According to DFT (r2SCAN), BaAgSb2 (space group P4/nmm, #129) has an E_form of -0.62 eV per atom.
According to r2SCAN+rVV10, LiCrVF6 (space group P-31c, #163) has an E_form of -3.15 eV per atom.
According to DFT (r2SCAN), Ba2CuTeO6 (space group C2/m, #12) has an E_form of -2.00 eV per atom.
According to DFT (r2SCAN), Zr6Sn2Ge (space group P-62m) has an E_form of -0.67 eV per atom.
At the DFT (r2SCAN) level, Fe2In2O5(OH)2 (space group P-3m1, #164) shows an E_form of -1.48 eV per atom.
According to DFT (r2SCAN), BaMnSbAs (space group Imm2, #44) has an E_form of -0.94 eV per atom.
At the DFT (PBE) level, Hf4Ta2O13 (space group P-1) shows an E_form of -3.14 eV per atom.
At the DFT (r2SCAN) level, La3Rh2Si3 (space group Cmcm, #63) (no spin) shows an E_form of -0.90 eV per atom.
At the DFT (r2SCAN) level, CaCrO3 (space group Pnma, #62) shows an E_form of -2.68 eV per atom.
At the r2SCAN+rVV10 level, C3Sb (space group P-3m1) shows an E_form of 0.04 eV per atom.
At the r2SCAN+rVV10 level, EuGaF5 (space group P2_1, #4) shows an E_form of -3.47 eV per atom.
At the DFT (PBE) level, ThNi2 (space group Cmmm, #65) shows an E_form of -0.43 eV per atom.
At the DFT (r2SCAN) level, Na7NbSiS8 (space group P-4, #81) shows an E_form of -1.25 eV per atom.
At the DFT (r2SCAN) level, KEuTi2O6 (space group Cm) shows an E_form of -3.11 eV per atom.
According to DFT (r2SCAN), AuPb3 (space group I-42m, #121) has an E_form of -0.07 eV per atom. Measurements on it find a formation enthalpy of -6.41 kJ/mol (at 298 K, by solution calorimetry in liquid lead).
According to r2SCAN+rVV10, (NO2)OsF6 (space group Cmmm, #65) has an E_form of -1.49 eV per atom.